monoclinic Cs2S3Si [No. 12] was studied in DFT (r2SCAN), where its volume equals 33.8 Å³ per atom.
monoclinic Na5NbO5 [No. 15] was studied in DFT (r2SCAN), where its volume equals 13.9 Å³ per atom. Experimentally, it has a volume of 13.87 Å³/atom (diffraction).